Computed values

According to DFT (PBE), TaWMo (space group P3m1) has a unit-cell parameter a of 4.533 Å, a unit-cell parameter c of 2.795 Å, a volumetric mass density of 15.38 g/cm^3, an average nearest-neighbor distance ⟨dNN⟩ of 2.767 Å and a shortest interatomic distance of 2.762 Å.
According to PBE+D3(BJ), Sb substituting for Se (next to 3 Hf) in HfSnS2Se2 (space group P3m1) (12.5% Sb) has a unit-cell parameter a of 3.691 Å, a unit-cell parameter c of 12.12 Å, an average distance from the impurity site to the 3 nearest atoms of 2.955 Å and a relative change in volume per atom of 0.376 %.
According to r2SCAN+D3(BJ), vanadium at the hafnium position in HfZrS₃Te (space group P3m1) (1-in-4 replacement) has a unit-cell parameter a of 3.668 Å, a unit-cell parameter c of 12.18 Å, an average distance from the impurity site to the 6 nearest atoms of 2.449 Å and a relative change in volume per atom of -3.128 %.
At the r2SCAN meta-GGA level, α-tungstic oxide (space group P4/ncc) shows a unit-cell parameter a of 5.244 Å and a unit-cell parameter c of 7.908 Å. Experimentally, it has a = 5.288, c = 7.863 Å (diffraction).
At the DFT (PBEsol) level, monoclinic InGaO₃ shows a unit-cell parameter a of 13.00 Å, a b-axis lattice constant of 3.233 Å, a unit-cell parameter c of 6.019 Å, a volumetric mass density of 6.237 g/cm^3, an average nearest-neighbor distance ⟨dNN⟩ of 1.903 Å and a ∠(a, c) of the conventional cell of 101.8 deg.
According to PBE+D3(BJ), antimony at the cadmium position in ordered Mg₀.₅Cd₀.₅Cl₂ (space group C2/m) (1-in-6 replacement) has a unit-cell parameter a of 11.84 Å, a b-axis lattice constant of 3.723 Å, a unit-cell parameter c of 6.669 Å, an average distance from the impurity site to the 6 nearest atoms of 2.833 Å and a relative change in volume per atom of 1.828 %.
At the DFT (PBE) level, Ge₅Si₉ (space group C2) shows a unit-cell parameter a of 12.46 Å, a b-axis lattice constant of 5.572 Å and a unit-cell parameter c of 8.809 Å.
At the r2SCAN+D3(BJ) level, phosphorus at the sulfur position in ordered WS₀.₅Se₁.₅ (space group P3m1) (1-in-4 replacement) shows a unit-cell parameter a of 3.277 Å, a unit-cell parameter c of 12.72 Å, an average distance from the impurity site to the 3 nearest atoms of 2.412 Å and a relative change in volume per atom of -0.625 %.
According to DFT (PBE), HfMoP₂ (space group Imm2) has a unit-cell parameter a of 3.261 Å, a b-axis lattice constant of 3.423 Å, a unit-cell parameter c of 11.58 Å, a volumetric mass density of 8.647 g/cm^3, an average nearest-neighbor distance ⟨dNN⟩ of 2.507 Å and a shortest interatomic distance of 2.451 Å.
At the DFT (PBEsol) level, NiCu₅ (space group C2/m) shows a unit-cell parameter a of 4.348 Å, a b-axis lattice constant of 7.546 Å, a unit-cell parameter c of 4.343 Å, a volumetric mass density of 9.283 g/cm^3, an average nearest-neighbor distance ⟨dNN⟩ of 2.503 Å and a ∠(a, c) of the conventional cell of 109.1 deg.
According to PBE+D3(BJ), TaWS₂Se₂ (space group P6̄m2) has a unit-cell parameter a of 3.291 Å and a unit-cell parameter c of 12.33 Å.
At the r2SCAN+D3(BJ) level, TaWSe4 (space group P-3m1) shows a unit-cell parameter a of 3.374 Å and a unit-cell parameter c of 25.96 Å.
At the DFT (PBE) level, CdZnW₂O₈ (space group P2) shows a unit-cell parameter a of 4.910 Å, a b-axis lattice constant of 5.972 Å and a unit-cell parameter c of 5.050 Å.
At the r2SCAN meta-GGA level, Nb substituting for Ti (site 1 of 3) in TaTi3Si3Ge (space group Pmm2) (1 in 12) shows a unit-cell parameter a of 3.583 Å, a b-axis lattice constant of 4.527 Å, a unit-cell parameter c of 7.515 Å, an average distance from the impurity site to the 12 nearest atoms of 2.845 Å and a relative change in volume per atom of 0.607 %.
According to DFT (PBEsol), rock salt caesium chloride has a unit-cell parameter a of 6.900 Å, a volumetric mass density of 3.404 g/cm^3, an average nearest-neighbor distance ⟨dNN⟩ of 3.450 Å and a shortest interatomic distance of 3.450 Å. Measurements on it find a = 7.11 Å (β (B1, rock-salt), high-temperature phase, above 730 K) and a density of 3.23 g/cm³ (halite type, high-temperature phase).
According to DFT (PBEsol), bismuth at the cadmium position in Cu₂CdSiSe₄ (space group I4̄) (1-in-4 replacement) has a unit-cell parameter a of 5.646 Å, a unit-cell parameter c of 11.38 Å, an average distance from the impurity site to the 4 nearest atoms of 2.818 Å and a relative change in volume per atom of 2.500 %.
According to DFT (PBEsol), ordered Mg₀.₅Cd₀.₅S (space group P4/mmm) has a unit-cell parameter a of 3.756 Å, a unit-cell parameter c of 5.315 Å, a volumetric mass density of 4.448 g/cm^3, an average nearest-neighbor distance ⟨dNN⟩ of 2.656 Å and a shortest interatomic distance of 2.656 Å.
According to DFT (PBEsol), a sheet of Sb2S3 has a unit-cell parameter a of 3.770 Å, a b-axis lattice constant of 13.88 Å, an average nearest-neighbor distance ⟨dNN⟩ of 2.490 Å, a z_max − z_min of the atomic positions of 6.580 Å and a ⟨dNN⟩ for S of 2.495 Å.
According to PBE+D3(BJ), BiSbSeTe₂ (space group Pm) has a unit-cell parameter a of 7.334 Å, a b-axis lattice constant of 4.242 Å, a unit-cell parameter c of 10.21 Å, a volumetric mass density of 7.131 g/cm^3, an average nearest-neighbor distance ⟨dNN⟩ of 2.964 Å and a ∠(a, c) of the conventional cell of 102.9 deg.
At the DFT (PBEsol) level, Cd₂PI (space group P3m1) shows a unit-cell parameter a of 4.349 Å and a unit-cell parameter c of 7.562 Å.
According to DFT (PBE), NaMnP (space group P4/nmm) has a unit-cell parameter a of 3.755 Å and a unit-cell parameter c of 7.083 Å. Experiment gives it a = 4.07 Å (powder, 15 K, neutron diffraction).
According to DFT (PBE), titanium at the calcium position (8-fold site) in Ca₂SrMgSi₂ (space group P2₁/c) (1-in-8 replacement) has a unit-cell parameter a of 9.940 Å, a b-axis lattice constant of 8.959 Å, a unit-cell parameter c of 7.215 Å, an average distance from the impurity site to the 8 nearest atoms of 3.004 Å and a relative change in volume per atom of -2.932 %.
At the DFT (PBEsol) level, a 2D form of SiGe₃H shows a unit-cell parameter a of 3.960 Å, a b-axis lattice constant of 6.848 Å and a z_max − z_min of the atomic positions of 13.64 Å.
At the DFT (PBEsol) level, As substituting for S in Pb2SSe (space group P4/mmm) (25% As) shows a unit-cell parameter a of 4.243 Å, a unit-cell parameter c of 5.993 Å, an average distance from the impurity site to the 6 nearest atoms of 2.988 Å and a relative change in volume per atom of -0.473 %.
According to r2SCAN meta-GGA, ordered Cr₂S₁.₅Se₁.₅ (space group R3) has a unit-cell parameter a of 6.112 Å and a unit-cell parameter c of 17.23 Å.
According to DFT (PBE), lithium at a substitutional site in fcc elemental silver (with 12.5% lithium) has a unit-cell parameter a of 4.125 Å, an average distance from the impurity site to the 12 nearest atoms of 2.917 Å and a relative change in volume per atom of -1.752 %.
At the r2SCAN meta-GGA level, oxygen at the nitrogen position (site 3 of 4) in germanium(IV) nitride (Ge₃N₄) (space group P31c) (1-in-16 replacement) shows a unit-cell parameter a of 8.271 Å, a unit-cell parameter c of 5.988 Å, an average distance from the impurity site to the 3 nearest atoms of 1.915 Å and a relative change in volume per atom of 1.847 %.
According to DFT (PBEsol), diiron arsenide (Fe₂As) (space group P4/nmm) has a unit-cell parameter a of 3.571 Å, a unit-cell parameter c of 5.778 Å, a volumetric mass density of 8.412 g/cm^3, an average nearest-neighbor distance ⟨dNN⟩ of 2.361 Å and a shortest interatomic distance of 2.358 Å. When it is measured, a = 3.634, c = 5.985 Å (Cu2Sb type).
According to DFT (PBE), Zn3InGaO6 (space group R3m) has a unit-cell parameter a of 3.339 Å and a unit-cell parameter c of 42.05 Å.
At the DFT (PBEsol) level, antimony at the tin position in pyrite-type stannic oxide (space group Pa3̄) (1-in-8 replacement) shows a unit-cell parameter a of 5.144 Å, an average distance from the impurity site to the 6 nearest atoms of 2.062 Å and a relative change in volume per atom of 1.541 %.
At the rVV10 level, BiSbTe₃ (space group R3m) shows a unit-cell parameter a of 4.439 Å and a unit-cell parameter c of 31.16 Å.
According to DFT (PBEsol), In substituting for Sn (next to 6 Te) in Sn2GeSeTe2 (space group P3m1) (25% In) has a unit-cell parameter a of 4.230 Å, a unit-cell parameter c of 10.60 Å, an average distance from the impurity site to the 6 nearest atoms of 3.102 Å and a relative change in volume per atom of -1.832 %.